First-principles data

With HSE12, we obtain for ZnGaAlSeTe3 in P1 a calculated energy gap of 2.51 eV. Calculations on CHf$_2$Mo$_2$N$_2$ in Imm2 (at the lattice parameters of Hf$_2$Nb$_2$CN$_2$) with HISS yield a calculated energy gap of 0.00 eV. Calculations on Pb$_4$PtS$_4$Se in R$\bar{3}$m with MACE-MPA-0 (machine-learned potential) yield a lowest zone-center optical phonon frequency (negative if imaginary) of -45.12 cm⁻¹. With DFT (LDA), we obtain for AlCu$_2$InSe$_4$ in I$\bar{4}$ a ΔE$_{mix}$ vs. I$\bar{4}$2d CuInSe$_2$ and I$\bar{4}$2d CuAlSe$_2$ of 4.407 meV per atom. With MACE-MPA-0 (machine-learned potential), we obtain for NiSi2 in Fm-3m (+4.5% shear strain between [110] and [001]) a total energy per atom referenced to zero strain of 4.791 meV per atom and a shear stress component of 2.524 GPa. With DFT (PBEsol), we obtain for BiLaO$_6$Ti in P312 an electron effective mass of 0.58 m_0. Experiment gives CuO (C2/c) a volume of 10.13 Å³/atom (diffraction). Calculations on CuO in P4$_2$/mmc with DFT (PBEsol) yield a mean atomic volume of 10.7 Å³/atom. With hybrid DFT (HSE06), we obtain for IrTa$_2$ in I4/mmm (remark: without LO-TO splitting) a highest Γ-point phonon frequency of 185 cm⁻¹. When unstrained HfSe2 (1T, P-3m1) is measured, the smallest direct gap is 2.02 eV (reflectivity). With TASK, we obtain for CdI2-type HfSe$_2$ (-3.6% (0001) biaxial strain) a calculated direct gap E$_g$,dir of 2.003 eV. With rVV10, we obtain for Ge$_{12}$Si$_3$Sn in P3m1 (remark: doubtful: it includes the strain energy of another functional's geometry) a ΔE$_f$ of 0.06 eV atom⁻¹. With hybrid DFT (HSE06), we obtain for BiF$_4$Fr$_2$H$_2$Na in I4/mmm a lowest zone-center optical phonon frequency (negative if imaginary) of 46.45 cm⁻¹. Calculations on Al$_3$BP$_3$Sb in Amm2 with DFT (PBEsol) yield a calculated direct gap E$_g$,dir of 0.798 eV.